{"formula": "BaAgSn3", "sg": "I4mm", "xc": "HSE06", "electronic density of states near the Fermi level (within about 0.2 eV) [states/eV per atom]": 0.233}
{"formula": "ScInAl2N4", "sg": "P-4m2", "case": "+2.4% biaxial strain in the (100) plane, other dimensions held", "xc": "DSH", "calculated lowest direct bandgap [eV]": 3.118}
{"formula": "TiCaF6", "sg": "Fm-3m", "xc": "r²SCAN", "atomic volume [Å³/atom]": 17.5, "experimental value": "TiCaF6 (R-3m): volume 16.99 Å³/atom (diffraction)"}
{"formula": "GaHf5N4", "sg": "I4/m", "case": "at 6 GPa", "xc": "HSE06", "atomic volume [Å³/atom]": 12.8}
{"formula": "Al2Se5", "sg": "I4/m", "case": "+1% biaxial strain in the (001) plane, other dimensions held", "xc": "r²SCAN", "εs": 24.2}
{"formula": "Zr2TeS", "sg": "Pmc21", "xc": "HSE06", "remark": "doubtful: the cell and its end members may not have kept one structure", "mixing energy relative to ZrTe and ZrS in the Pnma structure [meV atom⁻¹]": 129.8}
{"formula": "Ce2O2Se", "sg": "P-3m1", "xc": "HSE06", "max. atomic spin moment ms [μB]": 0.913}
{"formula": "Ni2CuSi", "sg": "I4/mcm", "case": "on the lattice of PtNi2Si", "xc": "optB86b-vdW", "electronic density of states near the Fermi level (within about 0.4 eV) [states/eV per atom]": 0.582}
{"formula": "WBaS4", "sg": "I41/amd", "xc": "PBEsol", "wavenumber of the lowest-lying optical phonon at the Brillouin zone centre (negative if imaginary) [1/cm]": -35.02, "average high-frequency dielectric constant": 4.940, "orientationally averaged refractive index in the long-wavelength limit": 2.223}
{"formula": "Pd4AuSn", "sg": "C2", "xc": "MS-B86bl", "formation enthalpy [eV per atom]": -0.35}
{"formula": "Ca5Se4Te", "sg": "I4/m", "case": "-3% biaxial strain in the (001) plane, other dimensions held", "xc": "r2SCAN+D3(BJ)-ATM", "εs": 10.6}
{"formula": "LuBrI2", "sg": "P21/m", "case": "-0.75% biaxial strain in the (010) plane", "xc": "r2SCAN+D3(BJ)", "cell parameter a [angstrom]": 8.143, "b lattice parameter [angstrom]": 3.922, "unit cell dimension c [angstrom]": 9.737, "density [g/cm^3]": 5.812, "average nearest-neighbor distance [angstrom]": 2.935, "distance from iodine to the closest atom in its first coordination shell [angstrom]": 2.994}
{"formula": "BiIn2SbS6", "sg": "Pmn21", "case": "-0.75% biaxial strain in the (100) plane", "xc": "MACE-MPA-0 (machine-learned potential)", "atomic volume [Å³/atom]": 25.3}
{"formula": "SnCa3F2", "sg": "Cmcm", "xc": "HSE06", "atomic volume [Å³/atom]": 23.1}
{"formula": "Cu3N", "sg": "Pm-3m", "xc": "HSE06", "calculated lowest direct bandgap [eV]": 1.690, "experimental value": "Cu3N (Pm-3m): smallest direct gap 2.15 eV (film, deposited in pure N2 at 5.0 Pa, Tauc plot)"}
{"formula": "SnMgBeSiP4", "sg": "I-4", "xc": "PET-MAD-S 1.6 (machine-learned potential)", "formation enthalpy [eV per atom]": -0.35}
{"formula": "K4CsF5", "sg": "C2/m", "xc": "r²SCAN", "formation enthalpy [eV per atom]": -2.89}
{"formula": "W3Ti2", "sg": "R-3m", "case": "+3% biaxial strain in the (0001) plane", "xc": "PBEsol", "atomic volume [Å³/atom]": 16.1}
{"formula": "La2MgBaO5", "sg": "Immm", "xc": "MACE-MPA-0 (machine-learned potential)", "remark": "without LO-TO splitting", "highest-frequency Γ mode without LO–TO splitting [1/cm]": 656}
{"formula": "CaNaP", "sg": "P4/nmm", "xc": "PBEsol", "formation enthalpy [eV per atom]": -0.79}
{"formula": "ZrCoSi", "sg": "P4/nmm", "xc": "LDA (VWN)", "electronic density of states near the Fermi level (within about 0.4 eV) [states/eV per atom]": 0.772}
{"formula": "D022 Ni3Ta", "xc": "LDA", "electronic density of states near the Fermi level (within about 0.2 eV) [states/eV per atom]": 0.357, "Fermi velocity averaged over the Fermi surface [10⁵ m/s]": 4.557}
{"formula": "NbPt2", "sg": "Immm", "xc": "BEEF-vdW", "wavenumber of the lowest-lying optical phonon at the Brillouin zone centre (negative if imaginary) [1/cm]": 100.5}
{"formula": "rock-salt GaN", "sg": "Fm-3m", "xc": "PET-OMAD-S (machine-learned potential)", "polycrystalline shear modulus in the Voigt-Reuss-Hill approximation [GPa]": 154.5, "aggregate Young's modulus Y (VRH) [GPa]": 383.4, "total energy per atom referenced to the wurtzite (B4) structure [meV atom⁻¹]": 430.0, "Poisson's ratio νH in the Hill approximation": 0.241, "longitudinal sound speed in the polycrystalline material [km s⁻¹]": 7.827, "transverse wave speed cT in a polycrystalline solid [km s⁻¹]": 4.573, "experimental value": "GaN (P63mc): Young's modulus 320 GPa, Poisson's ratio 0.255 (isotropic average of measured elastic constants), longitudinal speed of sound 7.799 km/s (single crystal, average of measured single-crystal elastic constants), transverse speed of sound 4.44 km/s (from the single-crystal elastic constants); GaN (hexagonal, P63mc): shear modulus 121 GPa (Voigt average of measured single-crystal stiffnesses)"}